Calculated properties

## Ta8CaC8 in Cmmm
r2SCAN results
formation energy per atom: -0.51 eV/atom

## D022 Ga3Nb
r2SCAN results
shear modulus G: 98 GPa
elastic modulus: 238 GPa

## SnZn35Te36 in P3m1
HSE06 results
theoretical bandgap energy: 1.32 eV

## MgBiSbO6 in P-42_1m
G₀W₀@r²SCAN results
theoretical G0W0 band gap: 2.03 eV

## BiNaTe2 in Fd-3m
r2SCAN results
mass density: 6.16 g/cm³
energy relative to the most stable decomposition products: -54 meV atom⁻¹
cohesive energy per atom: 2.62 eV/atom

## NbNaK2F6 in I4/m
r2SCAN results
formation energy per atom: -3.07 eV/atom

## Nb2LiO5 in Cmcm
r2SCAN results
net magnetization: 0.00 μ_B/atom

## Tl2Te in P-3m1
r²SCAN+rVV10 results
bulk modulus B: 23 GPa

## Co2Fe3B2 in Cmmm, (111)-oriented surface
r2SCAN results
E_surf: 2.41 J/m2

## CdGeTeO6 in P312, (0001)-oriented surface, on: cation
r2SCAN results
H2O adsorption energy at a metal or metalloid cation site: -1.18 eV
NH3 adsorption energy at a metal or metalloid cation site: -1.44 eV
E_ads(H2O) − E_ads(NH3) on a metal or metalloid ion: 0.26 eV

## Sn5In2Ru8Ta3BaCs in Pmm2
r²SCAN+rVV10 results
atomic volume: 22.9 Å³/atom

## PtTe2 in P-3m1
r²SCAN+D4 results
atomic volume: 25.1 Å³/atom
measured: volume 24.43 Å³/atom (diffraction)

## AlGa3O6 in P2_1/m
r2SCAN results
theoretical smallest direct band-gap energy E_g,dir: 3.63 eV
theoretical band gap including spin-orbit coupling: 3.52 eV
measured: Al0.5Ga1.5O3 (alloy, monoclinic beta, C2/m): band gap 5.15 eV (film, XPS energy loss onset)

## Mo2NbKSe6 in P-62m
r2SCAN results
mass density: 5.16 g/cm³
energy relative to the most stable decomposition products: -35 meV atom⁻¹
cohesive energy per atom: 4.37 eV/atom

## RuReTiSc2BaGe in P4/nmm
r2SCAN results
formation energy per atom: -0.54 eV/atom

## AlSr2LiAs2Se in P2/m, neutral Se vacancy
r2SCAN results
vacancy-induced Δμ_tot: 0.00 Bohr magnetons